AgCl6Cs2In double perovskite (Fm-3m, cubic) (biaxial ε∥ = +4.5%, (001) plane) was studied in DFT-PBEsol, where its energy relative to the unstrained cell equals 12.39 meV/atom and its mean in-plane stress, positive in tension equals 1.305 GPa. Within DFT-PBE, 10H-ZnS (P63mc) (started as P63mc (form 1)) is found to have a calculated smallest direct gap of 2.244 eV. Experiment gives ZnS (zincblende, F-43m) a band gap of 3.8 eV (direct). HfPtSi (Pnma) was studied in DFT-PBE, where its volume equals 16.2 Å³/atom. In the lab, HfPtSi (Pnma) shows a volume of 15.91 Å³/atom (diffraction). Within PBE+U, NaAg$_2$NiF$_6$ (P1) is found to have a largest spin moment on one atom of 1.840 μB. Li4Cr5Sn3O16 (Cm) was studied in PBE+U, where its volume equals 11.0 Å³/atom. TaNbCo$_4$ (P$\bar{6}$m2) ((0001) biaxial strain, ε = -2.4%) was studied in DFT-PBEsol, where its strain normal to the (0001) plane equals 1.869 %. Within AM05, K$_2$TaBiO$_6$ (Fm$\bar{3}$m) is found to have an electron effective mass of 0.26 m_e. Within rev-vdW-DF2, InBN$_2$ (Amm2) is found to have a formation energy of 0.07 eV/atom. Zr$_2$TiSiO$_8$ (Cmmm) was studied in DFT-HSE06, where its calculated band gap equals 3.25 eV. Within CHGNet 0.3.0 (machine-learned potential), α-ThSi2-type SrSi$_2$ (uniaxial ε_[001] = +2.4%, ε$_⊥$ = 0) is found to have an energy relative to the unstrained cell of 3.339 meV/atom and a uniaxial stress, positive in tension of 1.952 GPa. Within MACE-MPA-0 (machine-learned potential), FeB (Pnma) (under uniaxial strain of +0.5% in the [001] direction) is found to have a volume of 7.8 Å³/atom. Measurements on unstrained FeB (Pnma) find a volume of 8.23 Å³/atom (300 K, diffraction). Within PW91, ZB InP is found to have a shear modulus (Hill average) of 31.84 GPa, a Young's modulus (Hill average) of 81.36 GPa, an elastic constant C11 of 88.69 GPa, an elastic constant C12 of 47.10 GPa and an elastic constant C44 of 42.36 GPa. Experiment gives InP (F-43m) a shear modulus of 34.3 GPa (isotropic average of measured elastic constants), a Young's modulus of 92 GPa (zincblende, single crystal, 300 K, any direction within (111) plane, derived from measured elastic constants, ultrasound velocity), a C11 of 102.2 GPa (zinc blende, 300 K), a C12 of 57.6 GPa (single crystal, 298 K) and a C44 of 45.6 GPa (298 K). Within DFT-HSE06, wurtzite SiC (wurtzite starting geometry) is found to have a calculated smallest direct gap of 5.046 eV. In experiments on SiC (cubic, F-43m), the smallest direct gap is 6.0 eV (300 K). Within DFT-PBE, Ti$_2$TaNb$_3$N$_6$ (Cm) ((100) biaxial strain, ε = +2.4%) (remark: doubtful: the average over energy may be far from the value at the Fermi level itself, and can even change the other way) is found to have a density of states within about 0.4 eV of the Fermi level of 0.448 states/eV per atom. Within DFT (LDA), tetragonal ZrO$_2$ ((001) biaxial strain, ε = -3.6%) is found to have a calculated smallest direct gap of 4.351 eV. Measurements on ZrO2 (tetragonal, P42/nmc) find a smallest direct gap of 5.87 eV (film, nanostructure, 5 nm layers in Al2O3 nanolaminate, Al2O3 absorption subtracted, optical transmission and reflection). Within DFT-PBE, LiFeP$_2$O$_7$ (P2$_1$) (antiferromagnetic order between adjacent (001) planes) is found to have a magnetic moment of 0.00 μB/atom. In$_4$ScSbAs$_5$N (P3m1) was studied in DFT-HSE06, where its calculated band gap equals 0.00 eV. Within MS2, SbTaSe$_4$ (P$\bar{6}$m2) is found to have a density of states within about 0.2 eV of the Fermi level of 0.620 states/eV per atom. Within HSE06@PBE, CSi$_3$O$_8$ (Cmmm) is found to have a calculated band gap of 4.00 eV. Ta$_2$NbMoSe$_8$ (Imm2) (under biaxial strain of +3.6% in the (010) plane, other dimensions fixed) was studied in PBE+D3(BJ), where its energy relative to the unstrained cell equals 31.44 meV/atom and its mean in-plane stress, positive in tension equals 6.424 GPa. Within DFT-HSE06, wurtzite AlAs is found to have a calculated band gap of 2.39 eV. In the lab, AlAs (cubic, F-43m) shows a band gap of 2.16 eV (indirect). Within DFT-PBEsol, Si$_2$CGe (P3m1) ((11$\bar{2}$0) biaxial strain, ε = +1.6%) is found to have a calculated band gap of 0.00 eV. AlCl3 (C2/m, #12) (biaxial ε∥ = +2.4%, (001) plane) was studied in r²SCAN+D3(BJ)-ATM, where its calculated band gap equals 5.86 eV. Within DFT-r2SCAN, rock salt LaAs (Fm$\bar{3}$m) is found to have a bulk modulus of 70 GPa. When LaAs (Fm-3m) is measured, the bulk modulus is 92 GPa. Mo$_3$TiN$_4$ (R$\bar{3}$m) (at the lattice parameters of Zr$_3$TiN$_4$) was studied in DFT-PBEsol, where its mean distance to the nearest neighbour equals 2.208 Å and its mean distance from the Mo site to its 6 nearest neighbours equals 2.249 Å. NaLaTi2O6 (Pmm2) (at 2.5 GPa) was studied in DFT (LDA), where its calculated band gap equals 1.96 eV. Within MACE-MPA-0 (machine-learned potential), PdPt$_3$SiGe$_3$ (Pm) is found to have a formation energy of -0.53 eV/atom. Pb$_5$STe$_4$ (I4/mmm) (under uniaxial strain of +1.5% in the [100] direction) was studied in DFT-PBE, where its lattice constant c equals 32.22 Å, its density equals 7.711 g/cm³, its mean distance to the nearest neighbour equals 3.152 Å, its shortest distance from S to its first shell of neighbours equals 2.975 Å, its longest distance from S to its first shell of neighbours equals 3.249 Å and its mean transverse strain equals -0.446 %. SnSi4C5 (R3m) was studied in DFT-PBE, where its bulk modulus equals 185 GPa. Within DFT-PBEsol, dhcp Fe (P6$_3$/mmc) (remark: doubtful) is found to have a volume of 9.8 Å³/atom. In the lab, Fe (Im-3m) shows a volume of 11.77 Å³/atom (300 K, diffraction). Within PBE+SOC, AgNiAsBr (R3m) (at 1.5 GPa) is found to have a density of states within about 0.2 eV of the Fermi level of 0.648 states/eV per atom and a mean Fermi velocity of 3.302 10⁵ m/s. AlB2-type HfB2 (P6/mmm) (-1.5% uniaxial strain along [0001]) was studied in DFT-r2SCAN, where its volume equals 9.8 Å³/atom. In the lab, unstrained HfB2 (P6/mmm) shows a volume of 9.90 Å³/atom (diffraction).